Calculated properties

GaAl<sub>5</sub>Sb<sub>6</sub> (Pmm2), neutral gallium-on-antimony antisite (site 1 of 4), 48-site supercell by DD-PBE0 => theoretical largest eigenvalue gap in the neighborhood of the Fermi level 0.766 eV, maximum local spin moment 0.208 μB
Cd<sub>4</sub>STe<sub>3</sub> (Amm2) by HSE06 hybrid DFT => theoretical largest eigenvalue gap in the neighborhood of the Fermi level 1.070 eV, theoretical energy of the lowest unoccupied state relative to the highest occupied state 1.070 eV
LiZnPO<sub>4</sub> (lithium zinc phosphate) (I-4), tin substituting for phosphorus, 1/5 substitution by GGA-PBEsol => theoretical largest eigenvalue gap in the neighborhood of the Fermi level 3.220 eV, theoretical energy of the lowest unoccupied state relative to the highest occupied state 0.000 eV
monoclinic aluminum niobate, cadmium substituting for niobium, 1/6 substitution by HSE06 hybrid DFT (remark: doubtful) => theoretical largest eigenvalue gap in the neighborhood of the Fermi level 1.851 eV, theoretical energy of the lowest unoccupied state relative to the highest occupied state 0.580 eV, M<sub>tot</sub> per cell 1 μB, maximum local spin moment 0.938 μB
MgO (magnesium oxide) (Fm-3m), palladium substituting for magnesium, 1/27 substitution by HSE06 hybrid DFT => theoretical largest eigenvalue gap in the neighborhood of the Fermi level 3.284 eV, theoretical energy of the lowest unoccupied state relative to the highest occupied state 3.284 eV, M<sub>tot</sub> per cell 2 μB, maximum local spin moment 1.361 μB; vs experiment: undoped MgO (Fm-3m): band gap 7.83 eV
β-magnesium molybdate, selenium substituting for oxygen (site 1 of 5), 1/32 substitution by optB88-vdW+U => theoretical largest eigenvalue gap in the neighborhood of the Fermi level 3.242 eV, theoretical energy of the lowest unoccupied state relative to the highest occupied state 3.242 eV; vs experiment: undoped MgMoO4 (C2/m): band gap 4.97 eV (single crystal, optical absorption edge)
Ga6AlAs7 (R3), neutral Ga vacancy (site 2 of 2), 42-atom cell by RS-DDH (remark: doubtful) => theoretical largest eigenvalue gap in the neighborhood of the Fermi level 0.734 eV, M<sub>tot</sub> per cell 3 μB, maximum local spin moment 0.260 μB
FeGe<sub>5</sub>N<sub>6</sub>O<sub>3</sub> (P1), near configuration by PBE0 (remark: doubtful) => theoretical largest eigenvalue gap in the neighborhood of the Fermi level 1.860 eV
delafossite copper indium oxide (R-3m), palladium substituting for indium, 1/7 substitution by PBEsol+SOC (remark: doubtful) => theoretical largest eigenvalue gap in the neighborhood of the Fermi level 0.588 eV
Na2NiPbO4 (P2/m), F substituting for O (next to 3 Na, 2 Ni and 1 Pb), 12.5% F by HSEsol (remark: doubtful) => theoretical largest eigenvalue gap in the neighborhood of the Fermi level 0.433 eV
SiO<sub>2</sub> (silica) (Pnnm) by DD-RSH-CAM => theoretical largest eigenvalue gap in the neighborhood of the Fermi level 11.10 eV, theoretical energy of the lowest unoccupied state relative to the highest occupied state 11.10 eV; vs experiment: SiO2 (α-quartz, P3121): band gap 8.9 eV
Cu<sub>2</sub>ZnSnS<sub>4</sub> (CZTS) (P-42c), neutral sulfur-on-tin antisite, 32-site supercell by r2SCAN meta-GGA => theoretical largest eigenvalue gap in the neighborhood of the Fermi level 0.244 eV, theoretical energy of the lowest unoccupied state relative to the highest occupied state 0.000 eV
BaNb<sub>2</sub>O<sub>6</sub> (barium metaniobate) (C2/m) by DD-r2SCANH => theoretical largest eigenvalue gap in the neighborhood of the Fermi level 6.128 eV, theoretical energy of the lowest unoccupied state relative to the highest occupied state 6.128 eV; vs experiment: BaNb2O6 (C2221): band gap 3.77 eV (powder, diffuse reflectance)
hexagonal cadmium selenide, iron substituting for cadmium, 1/18 substitution by HSE06 hybrid DFT (remark: doubtful) => theoretical largest eigenvalue gap in the neighborhood of the Fermi level 1.567 eV, theoretical energy of the lowest unoccupied state relative to the highest occupied state 1.567 eV; vs experiment: undoped CdSe (α, P63mc): band gap 1.74 eV (298 K)
theta-alumina, rhenium substituting for aluminum (4-fold site), x_Re = 4.17% by r2SCAN+rVV10 (remark: doubtful) => theoretical largest eigenvalue gap in the neighborhood of the Fermi level 2.296 eV; vs experiment: undoped Al2O3 (θ, C2/m): band gap 7.4 eV
InSb2S4F, Ge substituting for Sb (5-fold site) in a sheet, 1 in 8 by HSE06 hybrid DFT => theoretical largest eigenvalue gap in the neighborhood of the Fermi level 1.145 eV, theoretical energy of the lowest unoccupied state relative to the highest occupied state 1.145 eV, M<sub>tot</sub> per cell 1 μB, maximum local spin moment 0.237 μB
In<sub>8</sub>Se<sub>7</sub>S (P3m1), neutral sulfur-on-selenium antisite (site 5 of 7), 48-site supercell by HISS => theoretical largest eigenvalue gap in the neighborhood of the Fermi level 1.497 eV, theoretical energy of the lowest unoccupied state relative to the highest occupied state 1.497 eV
GaAl7N8 (Fmm2) by DSH => theoretical largest eigenvalue gap in the neighborhood of the Fermi level 5.066 eV, theoretical energy of the lowest unoccupied state relative to the highest occupied state 5.066 eV
K<sub>2</sub>H<sub>2</sub>FeOF<sub>5</sub> (C2/c), cesium substituting for potassium, 1/8 substitution by WC => theoretical largest eigenvalue gap in the neighborhood of the Fermi level 1.380 eV, theoretical energy of the lowest unoccupied state relative to the highest occupied state 1.380 eV
Y<sub>2</sub>OS<sub>2</sub> (P2<sub>1</sub>/c), phosphorus substituting for sulfur (5-fold site), 1/16 substitution by HSE06 hybrid DFT => theoretical largest eigenvalue gap in the neighborhood of the Fermi level 1.577 eV, theoretical energy of the lowest unoccupied state relative to the highest occupied state 1.468 eV, M<sub>tot</sub> per cell 1 μB, maximum local spin moment 0.526 μB
MgZn<sub>7</sub>Se<sub>2</sub>Te<sub>6</sub> (P1), neutral interstitial tellurium, 32-site supercell by HSE06 hybrid DFT => theoretical largest eigenvalue gap in the neighborhood of the Fermi level 2.027 eV, theoretical energy of the lowest unoccupied state relative to the highest occupied state 2.027 eV
SrGa<sub>2</sub>B<sub>2</sub>O<sub>7</sub> (R32), germanium substituting for gallium, x_Ge = 25% by HSE06 hybrid DFT (remark: doubtful: the moment doesn't fit the electron count, so bands are partly filled on this k-mesh) => theoretical largest eigenvalue gap in the neighborhood of the Fermi level 3.326 eV, theoretical energy of the lowest unoccupied state relative to the highest occupied state 0.000 eV, M<sub>tot</sub> per cell 0.777 μB, maximum local spin moment 0.233 μB
CaTiF<sub>5</sub> (C2/c), chlorine substituting for fluorine (site 1 of 3), 1/20 substitution by r2SCAN+rVV10 => theoretical largest eigenvalue gap in the neighborhood of the Fermi level 4.034 eV, theoretical energy of the lowest unoccupied state relative to the highest occupied state 0.936 eV
UPbO<sub>4</sub> (Pbcm) by HSE06 hybrid DFT => theoretical largest eigenvalue gap in the neighborhood of the Fermi level 3.274 eV, theoretical energy of the lowest unoccupied state relative to the highest occupied state 3.274 eV
Ca4LuB3O10 (Cm), Ge substituting for B (site 2 of 2), 1 in 6 by r2SCAN+D3(BJ)-ATM => theoretical largest eigenvalue gap in the neighborhood of the Fermi level 1.622 eV, theoretical energy of the lowest unoccupied state relative to the highest occupied state 1.095 eV
InGa<sub>4</sub>BP<sub>6</sub> (P3m1), neutral gallium-on-indium antisite, 48-site supercell by PBEsol+D3(BJ) => theoretical largest eigenvalue gap in the neighborhood of the Fermi level 0.367 eV, theoretical energy of the lowest unoccupied state relative to the highest occupied state 0.367 eV
w-aluminum nitride by r2SCAN50 => theoretical largest eigenvalue gap in the neighborhood of the Fermi level 8.663 eV, theoretical energy of the lowest unoccupied state relative to the highest occupied state 8.663 eV; vs experiment: band gap 6.2 eV (2H, direct)
CdZn5SSe5 (Cm), neutral Zn vacancy (site 5 of 5), 36-atom cell by DD-r2SCANH => theoretical largest eigenvalue gap in the neighborhood of the Fermi level 2.042 eV
Cs2SiF6 (Fm-3m), Sb substituting for Si, 1 in 4 by HSE06 hybrid DFT => theoretical largest eigenvalue gap in the neighborhood of the Fermi level 4.461 eV, theoretical energy of the lowest unoccupied state relative to the highest occupied state 1.668 eV, M<sub>tot</sub> per cell 1 μB, maximum local spin moment 0.170 μB
YCuOSe (P4/nmm) by GW (G₀W₀@PBEsol) => theoretical largest eigenvalue gap in the neighborhood of the Fermi level 2.047 eV, theoretical energy of the lowest unoccupied state relative to the highest occupied state 2.047 eV; vs experiment: optical gap 2.58 eV (polycrystal, bulk)
Al<sub>5</sub>NP<sub>4</sub> (I-4), neutral nitrogen-on-phosphorus antisite, 30-site supercell by GGA-PBEsol => theoretical largest eigenvalue gap in the neighborhood of the Fermi level 1.334 eV, theoretical energy of the lowest unoccupied state relative to the highest occupied state 1.334 eV
RbKAgP (P21/m), neutral Li interstitial, 32-atom cell by GGA-PBEsol => theoretical largest eigenvalue gap in the neighborhood of the Fermi level 1.066 eV, theoretical energy of the lowest unoccupied state relative to the highest occupied state 0.000 eV